{"compound": "Ni2Cu", "space_group": "#139", "method": "DFT-PBEsol", "calculated density [g/cc]": 7.865, "⟨dNN⟩ [angstrom]": 2.359, "cell parameter a [angstrom]": 3.301, "c [angstrom]": 7.010}
{"compound": "GaTaC2", "space_group": "#186", "method": "SevenNet-l3i5 (machine-learned potential)", "remark": "without LO-TO splitting", "ω_max(Γ) [cm-1]": 815}
{"compound": "cristobalite-type BAsO4", "space_group": "I-4", "system": "-1.5% biaxial strain in the (110) plane", "method": "DFT-PBEsol", "remark": "without LO-TO splitting", "ω_max(Γ) [cm-1]": 942}
{"compound": "ScBi2FeO6", "space_group": "#146", "system": "under biaxial strain of -1% in the (0001) plane", "method": "PBE+U", "remark": "doubtful", "mh* (harmonic average over directions) [m_e]": 1.823}
{"compound": "TiNbO4", "space_group": "#65", "method": "DFT-PBEsol", "mean atomic volume [A^3/atom]": 11.0}
{"compound": "Mo3Ru3P2", "space_group": "Pm", "system": "at 4 GPa", "method": "DFT-PBEsol", "DOS within ~0.2 eV of EF [states/eV per atom]": 0.730}
{"compound": "quartz (SiO2)", "space_group": "#154", "system": "under biaxial strain of -1% in the (0001) plane", "method": "DFT-r2SCAN", "(0001) out-of-plane strain [%]": 0.260}
{"compound": "MgO", "system": "ultrathin sheet", "method": "DFT-PBEsol", "mean 2D Young's modulus [N/m]": 118.9}
{"compound": "BeO", "space_group": "#216", "method": "GW (G0W0@PBE)", "calculated direct band gap [eV]": 10.13, "expt.": "BeO (P63mc): band gap = 10.6 eV"}
{"compound": "MgCu3O4", "space_group": "#215", "system": "external pressure of 4 GPa", "method": "DFT (LDA)", "magnetic moment [μB per atom]": 0.00}
{"compound": "MgInB2C2", "space_group": "Pmm2", "method": "revTPSS", "mean atomic volume [A^3/atom]": 11.7}
{"compound": "R8 Ge", "method": "PET-OMAD-S (machine-learned potential)", "mean atomic volume [A^3/atom]": 20.4, "expt.": "Ge (Fd-3m): volume = 22.64 Å³/atom (298 K, diffraction)"}
{"compound": "Ba3SrNb2O9", "space_group": "P-3m1", "method": "PET-MAD-S 1.6 (machine-learned potential)", "mean atomic volume [A^3/atom]": 15.7, "expt.": "Ba3SrNb2O9 (P63/mmc): volume = 16.33 Å³/atom (diffraction)"}
{"compound": "Sn4C3Ge", "space_group": "P-43m", "method": "PBE+D3(BJ)", "heat of formation [eV per atom]": 0.85}
{"compound": "ScAl3O6", "space_group": "#146", "method": "DFT-PBE", "remark": "doubtful: it includes the strain energy of another functional's geometry", "heat of formation [eV per atom]": -3.05}
{"compound": "CaCdMo2O8", "space_group": "#82", "method": "DFT-PBEsol", "mean atomic volume [A^3/atom]": 12.5}
{"compound": "PdCuTi4", "space_group": "#123", "method": "MACE-MPA-0 (machine-learned potential)", "lowest q = 0 optical phonon frequency ν_opt (minus sign if imaginary) [cm-1]": 57.94}
{"compound": "ordered Sn0.5Ge0.5Se", "system": "ultrathin sheet, ΔL/L0 = +3.2% along the in-plane direction orthogonal to a shortest lattice vector, other dimensions clamped", "method": "DFT-PBE", "remark": "doubtful", "electron affinity χ [eV]": 3.34}
{"compound": "Ba2CuCrF8", "space_group": "#69", "system": "under biaxial strain of +1.5% in the (100) plane", "method": "DFT-PBE", "longest F–neighbour distance in the first coordination sphere [angstrom]": 1.974, "(100) out-of-plane strain [%]": -1.346}
{"compound": "ScInAl2O6", "space_group": "#8", "method": "MACE-MPA-0+D3(BJ) (machine-learned potential)", "polycrystalline shear modulus in the Voigt-Reuss-Hill approximation [GPa]": 73.01, "Hill Young's modulus EH [GPa]": 189.7, "Poisson's ratio (Voigt–Reuss–Hill average)": 0.299, "longitudinal wave speed cL in a polycrystal [km s⁻¹]": 7.592, "S-wave velocity of the polycrystalline material [km s⁻¹]": 4.066, "Debye temperature from elastic constants [K]": 596.4}
{"compound": "Ta5NbC3N3", "space_group": "#44", "method": "AM05", "remark": "doubtful: it includes the strain energy of another functional's geometry", "heat of formation [eV per atom]": -0.75}
{"compound": "alpha-Ti", "method": "DFT-PBEsol", "DOS within ~0.2 eV of EF [states/eV per atom]": 1.060, "mean Fermi velocity ⟨vF⟩ [10⁵ m/s]": 2.769, "structural energy difference ΔE relative to the bcc phase [meV per atom]": -103.4}
{"compound": "WIrO4", "space_group": "Pmmm", "method": "vdW-DF-cx", "remark": "doubtful: it includes the strain energy of another functional's geometry", "heat of formation [eV per atom]": -1.50}
{"compound": "TiPtZn2", "space_group": "#225", "method": "PW91", "mean Fermi velocity ⟨vF⟩ [10⁵ m/s]": 2.106}